DFT results

Within rev-vdW-DF2, a sheet of WMoO6 (Pmc21) (1 layer) is found to have a direction-averaged hole mass mh (harmonic mean) of 1.201 mₑ.
Within HSE06@PBE, the (11-20) Pb2 S1 Te1 surface (No. 166) (8.9 Å film) is found to have a computed minimum direct band gap of 1.787 eV.
An As_{S} center in a sheet of gallium monosulfide (under +1.2% of biaxial strain in its plane, 5.56% As) was studied in AM05, where its CBM depth below vacuum equals 5.47 eV.
CoCu (P2/m) was studied in GGA-PBE (remark: doubtful: it includes the strain energy of another functional's geometry), where its formation energy from the elements equals 0.17 eV atom⁻¹.
Within GGA-PBE, Ge4 Mo2 Si4 Ta1 W1 (No. 44) is found to have a ρ_calc of 8.982 g cm⁻³, a mean nearest-neighbour distance of 2.667 Å, an a of 4.666 Å, a cell length b of 9.330 Å, a unit cell dimension c of 8.151 Å and a mean W–neighbor distance (10 nearest neighbors) of 2.692 Å.
PtPdGeSi (Pmc21) was studied in MACE-MPA-0 (machine-learned potential), where its volume equals 15.8 A^3/atom.
Within GGA-PBEsol, a neutral As_{i} center in Al1 As1 In1 P1 (No. 160) (under -1.5% of biaxial strain in the (0001) plane (on the ordered crystal's own axes), 28-atom cell) (remark: doubtful: the moment doesn't fit the electron count, so bands are partly filled on this k-mesh) is found to have a total spin moment ms of the cell of 0.705 Bohr magnetons and a largest atomic spin magnetic moment of 0.116 Bohr magnetons.
the (1 0 0) Co1 Ge1 Ir1 Si1 surface (No. 4) (4.7 Å film) was studied in MACE-MPA-0 (machine-learned potential), where its surface energy equals 1.20 J m-2.
the (10-10) Al2 N3 Y1 surface (No. 164) (8.1 Å film) was studied in SevenNet-l3i5 (machine-learned potential), where its surface energy equals 2.25 J m-2.
Measurements on the (100) surface of Sn (I41/amd) find a work function of 4.4 eV ((100) face). A (1 0 0) slab of white tin (elemental tin) (8.7 Å film) was studied in LDA, where its work function equals 4.49 eV.
Experimentally, AgCl (Fm-3m) has an electron affinity of 3 eV. Within r²SCAN, the (0 0 1) rock-salt silver(I) chloride surface (5.4 Å film) is found to have a CBM depth below vacuum of 4.14 eV.
Measurements on Au3In (Pmmn) find a volume of 17.98 Å³/atom (diffraction). Within GGA-PBEsol, Au3In (Pmmn) is found to have a volume of 17.9 A^3/atom.